Calculated properties

* fcc nickel(111) slab, 6.1 Å thin film: r2SCAN meta-GGA calculated band gap 0.00 eV [experimental value: bulk Ni (Fm-3m): band gap 0 eV (a metal, no gap)]
* SnGeO4(010) slab (#65), 6.6 Å thin film: HSE06@PBE calculated band gap 2.87 eV
* NiCu (C2/m), (100) surface, 8.1 Å film: revPBE calculated band gap 0.00 eV
* TaNb2CN2 (Immm), (001) surface, 18.9 Å film: rev-vdW-DF2 calculated band gap 0.00 eV
* Cs3BrI2 (P4/mmm), (110) surface, 6.3 Å film: HSE06@PBE calculated band gap 4.59 eV
* GeSi2N4(010) slab (#11), 4.4 Å thin film: DFT-LDA calculated band gap 0.64 eV
* KBiS2 (potassium bismuth sulfide) (#166): HSE06@PBE calculated band gap 2.09 eV [experimental value: optical gap 1.55 eV (at room temperature, by diffuse reflectance, on a powder)]
* As4SeS5, sheet: HSE06@PBE calculated band gap 2.66 eV
* Al2SeS (#160), sheet, 3-layer-thick film: PBEsol+D3 calculated band gap 1.44 eV
* InScYN3, (010) film, slab thickness of about 7 Å, surface indexed in the ordered cell: r2SCAN meta-GGA calculated band gap 1.60 eV
* 3R-MoSSe (#160), sheet, 1-layer slab: DFT-LDA calculated band gap 1.69 eV [experimental value: MoSSe (Janus 1H monolayer, P3m1): optical gap 1.75 eV (monolayer, 77 K, photoluminescence)]
* SnTiSr2O6(100) slab (#87), 11.3 Å thin film: DFT (PBE) calculated band gap 2.64 eV
* GaAl3P4 (#215): HSE06@PBE calculated band gap 2.31 eV
* Cd2HgS2Se (#156): HSEsol calculated band gap 0.84 eV
* CuPt-ordered InGaAs2 (R3m), (11-20) surface, 4.2 Å film: SCAN calculated band gap 1.77 eV [experimental value: Ga0.5In0.5As (alloy, F-43m): band gap 0.72 eV (polycrystal, 300 K, direct, n = 5e16 to 2.5e18 cm-3, photoconductivity)]
* HfTiO4 (Pmc21), (110) surface, 10.7 Å film: DFT (PBE) calculated band gap 3.06 eV [experimental value: HfTiO4 (orthorhombic, Pbcn): optical gap 3.42 eV (nanostructure, nanocrystalline sputtered film, allowed indirect transition, optical transmission)]
* ZnMg2O3(10-10) slab (#164), 5.2 Å thin film: HSE06@PBE calculated band gap 2.86 eV
* zinc-blende BiTl: DFT-LDA calculated band gap 0.00 eV
* Hf2MgO5 (#63): HSE06@PBE calculated band gap 6.54 eV
* vacancy-ordered double perovskite rubidium hexachloropalladate: GLLB-SC calculated band gap 2.39 eV
* alpha-CdSO4 (Pmn21), (100) surface, 6.5 Å film: r²SCAN+D3(BJ) calculated band gap 3.66 eV
* Al3AsP2 (#36): HSEsol calculated band gap 2.50 eV
* alpha-cristobalite silica(001) slab (#92), 6.9 Å thin film: DFT (PBE) calculated band gap 3.72 eV [experimental value: bulk SiO2 (quartz, P3121): band gap 9.0 eV (approximate)]
* AlGaSr, (11-20) film, ~11 Å thick: AM05 calculated band gap 0.00 eV
* WNbGe2Si2, (100) film, ≈12-Å-thick layer with the outermost Ge substituted by V, indices in the ordered crystal's lattice basis: DFT (PBEsol) calculated band gap 0.00 eV
* HfSSe (#164), sheet, 1-layer slab: PBE0@PBE calculated band gap 2.23 eV
* SnHfS2Se2 (#10): DFT-LDA calculated band gap 0.00 eV
* Rb4HCl3(110) slab (#123), 12.9 Å thin film: PBE0@PBE calculated band gap 4.54 eV
* SnSiGe2(11-20) slab (#160), H-terminated 8.2 Å slab: DFT-LDA calculated band gap 0.95 eV
* AlGaNAs (Pmm2): HSE06 hybrid DFT calculated band gap 0.00 eV
* zinc-blende InP (F-43m), (110) surface, 10.4 Å film: HSE06@PBE calculated band gap 1.69 eV [experimental value: bulk InP (cubic (-43m), F-43m): band gap 1.35 eV]
* Zn2CuNi(110) slab (#47), 4.2 Å thin film: r2SCAN meta-GGA calculated band gap 0.00 eV